Computed values

Hf2VC3 (C2/m, #12) / LDA (VWN) / computed Eg: 0.00 eV
Sn2STe (P4/mmm), on the lattice of Pb2STe / r2SCAN / computed Eg: 0.00 eV
Pb5ZnS4Se2 (C2/m) / PBE / computed Eg: 1.06 eV
Br2Cl3F3 (Cm, #8), +0.75% biaxial strain in the (001) plane / HSE06@PBE / computed Eg: 3.09 eV
Cu2CdTiTe4 (I-42m, #121) / PBE / computed Eg: 0.30 eV
ordered Sn0.5Ge0.5O2 (Pmn2_1, #31), +1.5% uniaxial strain along [100], other dimensions held / revPBE+D3 / computed Eg: 0.44 eV
GaAl3N4 (R-3m) / PBE / computed Eg: 2.91 eV [observed: Al0.75Ga0.25N (alloy, wurtzite, P63mc): band gap = 5.25 eV (film, 300 K, deep-UV photoluminescence)]
C (Fd-3m), -0.5% biaxial strain in the (001) plane / GW (G0W0@PBE) / computed Eg: 5.47 eV [observed: unstrained C (diamond, Fd-3m): band gap = 5.5 eV]
In3Te4 (Fd-3m, #227) / LDA / computed Eg: 0.00 eV
lonsdaleite germanium / HSE06 / computed Eg: 0.39 eV
ordered Cd0.5Zn0.5O (R-3m, #166), at 12 GPa / HSEsol / computed Eg: 1.69 eV
CsRbSc2Se4 (C2/m, #12) / PBE0 / computed Eg: 3.08 eV
Cu2InGaO4 (P2/m, #10) / GW (G0W0@PBEsol) / computed Eg: 1.68 eV
K2TaNbS6 (P4/mmm, #123) / WC / computed Eg: 0.00 eV
Sc6TiTe2 (P-62m) / LDA / computed Eg: 0.00 eV
ordered Ti0.25Zr0.75O2 (P-4m2, #115) / PBEsol / computed Eg: 2.25 eV
Ge2Bi2Te5 (Cm, #8) / HSE06 / computed Eg: 0.38 eV
LiCo2 (P63/mmc), no spin / LDA / computed Eg: 0.00 eV
WSTe (R3m, #160) / GW (G0W0@PBE) / computed Eg: 0.78 eV
Ag5CuSn2 (Pmm2, #25), -1.2% uniaxial strain along [100] / WC / computed Eg: 0.00 eV
TiPtSi (Pnma, #62), +2% biaxial strain in the (010) plane, other dimensions held / PBEsol / computed Eg: 0.00 eV
Hg2ZnTe3 (Imm2, #44) / r2SCAN (remark: doubtful: the gap is so narrow that the bands may be crossed or inverted) / computed Eg: 0.12 eV
SnSiCO6 (P2, #3) / HSE06@PBE / computed Eg: 4.33 eV
ordered Sc0.5In0.5N (P4/mmm, #123) / GW (G0W0@LDA) / computed Eg: 1.38 eV
Zn2NBr (P3m1, #156) / PBE / computed Eg: 0.16 eV [observed: Zn2NBr (Pna21): band gap = 3.28 eV]
carborundum (Imm2, #44), -1.5% biaxial strain in the (001) plane / PBEsol (remark: doubtful: the gap is so narrow that the bands may be crossed or inverted) / computed Eg: 0.02 eV [observed: unstrained SiC (α, P63mc): band gap = 3.03 eV (0 K, indirect)]
strontium cobalt tungstate (Fm-3m, #225) / PBE / computed Eg: 0.00 eV
HgSnSeTe (P4/mmm, #123) / LDA / computed Eg: 0.00 eV
MgCd2SSe2 (Imm2, #44), -3.6% biaxial strain in the (001) plane, other dimensions held / HSE03 / computed Eg: 2.12 eV
LaMnZn2 (P4/mmm), spins alternating (001) planes / PBEsol / computed Eg: 0.00 eV
In3GaSe2S2 (P3m1, #156), +3% biaxial strain in the (0001) plane, other dimensions held / PBE+D3(BJ) / computed Eg: 0.19 eV
CaH12O6I2 (P321, #150) / LAK / computed Eg: 3.74 eV